| Crystal | Symmetry | Case | Functional | Result | observed |
|---|---|---|---|---|---|
| rhombohedral EuSnBr4 | R-3m, rhombohedral | - | r2SCAN+rVV10 | formation energy from the elements -1.52 eV atom⁻¹ | - |
| tetragonal Mg2CdIn | I4/mmm, tetragonal | - | r2SCAN meta-GGA | energy width of the hyperbolic regime 0.00 eV; chroma 2; lightness L* 93; CIELAB a* -1; CIE 1976 colour parameter b* -1; minimum plasma energy over polarizations 8.83 eV | - |
| LiIn3Bi | P4mm | - | r2SCAN+rVV10 | volume 24.8 Å³ per atom | - |
| orthorhombic LaB2C4 | Cmmm, orthorhombic | - | r2SCAN meta-GGA | calculated density 4.30 g/cm3; energy relative to competing phases 55 meV atom⁻¹; cohesive energy (E_coh) 6.99 eV atom⁻¹; DOS at E_F 0.15 per eV per atom | - |
| trigonal BeZrN2 | P3m1, trigonal | - | r2SCAN meta-GGA | static dielectric constant ε_0 43.7 | - |
| Li2ZnGe | P63/mmc | - | r2SCAN meta-GGA | volume 16.2 Å³ per atom | Li2ZnGe (F-43m): volume 14.28 Å³/atom (diffraction) |
| rhombohedral RbInO2 | R-3m, rhombohedral | carriers: electrons | PBEsol, with HSE06's band energies | μ_e (best axis, full e–ph matrix elements) 190 cm²/(V s); basal-plane electron mobility (tetragonal, trigonal or hexagonal crystal) 190 cm²/(V s); electron mobility along the c axis 130 cm²/(V s); electron weighted mobility μ_w (mobility × DOS mass^(3/2)) 28 cm²/(V s); momentum relaxation time τ_m of electrons 30 fs; abs(S) at n_e = 10¹⁸ cm⁻³ (same model) 290 μV/K | - |
| cubic Os2TiAl | Fm-3m, cubic | - | r2SCAN meta-GGA | formation energy from the elements -0.66 eV atom⁻¹ | - |